DFT results

## BSb, nanosheet
LAK results
ionization potential: 4.4 eV

## CaF2-type PtGa2, with the lattice vectors of PtAl2
GGA-PBEsol results
bulk modulus: 143 GPa

## ZrSe2, nanosheet, in-plane uniaxial ε = +6%, ⊥ shortest lattice translation
PET-MAD-S 1.6+D3(BJ) (machine-learned potential) results
lowest optical phonon at the zone centre (negative if imaginary): 97.65 cm⁻¹

## GaB5N3P3 [Amm2, #38]
rVV10 results
volume: 15 Å³ per atom

## GaSnB2 [R-3m, #166], pressure: 7.5 GPa
GGA-PBE results
density of states within about 0.2 eV of the Fermi level: 0.376 states/eV per atom
mean Fermi velocity: 11.76 10⁵ m/s

## GaAl2As2Sb [P3m1]
LDA results
formation energy: -0.3 eV per atom

## TlGaS2 [P-6m2]
HSE03 results
calculated band gap: 0.9 eV
experiment: TlGaS2 (monoclinic layered, C2/c): band gap = 2.55 eV (10 K)

## Sr2CoMnO5 [P4/mmm, #123]
revPBE results
volume: 13 Å³ per atom

## ZrTiO4 [C2/m, #12], +2.4% strain along the [010] axis, no transverse cell relaxation
GGA-PBEsol results
calculated smallest direct gap: 3.312 eV
experiment: unstrained ZrTiO4 (alloy, Pbcn): band gap = 3.65 eV (diffuse reflectance at room temperature)

## AuLiBrI [P3m1, #156]
PBE+D3 results
mean electron effective mass: 0.24 electron masses

## Fe3PtCo [P4mm]
GGA-PBEsol results
remark: doubtful
density of states within about 0.2 eV of the Fermi level: 0.739 states/eV per atom
spin polarisation near the Fermi level: -35.08 %

## CdZnNb2Se7 [C2], on the lattice of CdZnNb2S7
GGA-PBE results
calculated band gap: 0.2 eV